When Li12Sb3As [Pm-3m] is calculated with DFT-r2SCAN, the volume per atom is 16.6 Å^3/atom.
When Li2Mg2AsP [P-4m2] (superlattice, 2/2 stacking) is calculated with PET-OMAD-S (machine-learned potential), the volume per atom is 18.5 Å^3/atom.
When hafnium scandium manganese germanide (HfSc2Mn3Ge3) [Amm2] is calculated with DFT-HSE06, the volume per atom is 17.8 Å^3/atom.
When pyrite-type tin dioxide (uniaxial strain ∥ [111]: -0.5%) is calculated with DFT-HSE06, the volume per atom is 10.9 Å^3/atom. When unstrained SnO2 (P42/mnm) is measured, the volume is 11.91 Å³/atom (diffraction).
When intermetallic Hf5Pd [P4/mmm] is calculated with DFT-r2SCAN, the volume per atom is 20.9 Å^3/atom.
We ran DFT-HSE06 on cobalt nickel gallium germanide (CoNi3Ga4Ge4) [I-42m] (uniaxial strain ∥ [110]: -1.2%) and found that its volume per atom is 14.3 Å^3/atom.
We ran DFT-PBEsol on Ge2Si [I-4m2] and found that its volume per atom is 21.7 Å^3/atom.
We ran MACE-MPA-0 (machine-learned potential) on palladium nickel antimonide (PdNiSb) [F-43m] and found that its volume per atom is 17.7 Å^3/atom.
We ran r2SCAN+D3(BJ) on scandium zirconium nitride (Sc2ZrN2) [R-3m] and found that its volume per atom is 14.3 Å^3/atom.
We ran PET-OMAD-S (machine-learned potential) on SrMg2SbBi [P3m1] and found that its volume per atom is 30.4 Å^3/atom.
When 27R-silicon carbide (uniaxial strain ∥ [0001]: -2%) is calculated with GFN1-xTB (tight binding), the volume per atom is 11.1 Å^3/atom. Measurements on unstrained SiC (27-layer polytype, R3m) find a volume of 10.34 Å³/atom (diffraction).
We ran DFT-HSE06 on WAlO4 [C2/m] and found that its volume per atom is 9.8 Å^3/atom. When it is measured, the volume is 9.78 Å³/atom (diffraction).
We ran PET-MAD-S 1.6 (machine-learned potential) on SnSi3 [P-6m2] and found that its volume per atom is 23.6 Å^3/atom.
When intermetallic BeAu2 [I4/mmm] is calculated with SCAN+rVV10, the volume per atom is 13.8 Å^3/atom.
We ran DFT-PBEsol on strontium calcium gold antimonide (Sr3CaAu2Sb2) [P-4m2] and found that its volume per atom is 28.3 Å^3/atom.
When rhombohedral aluminum carbide is calculated with CHGNet 0.3.0 (machine-learned potential), the volume per atom is 11.7 Å^3/atom. In the lab, Al4C3 (R-3m) shows a volume of 11.42 Å³/atom (diffraction).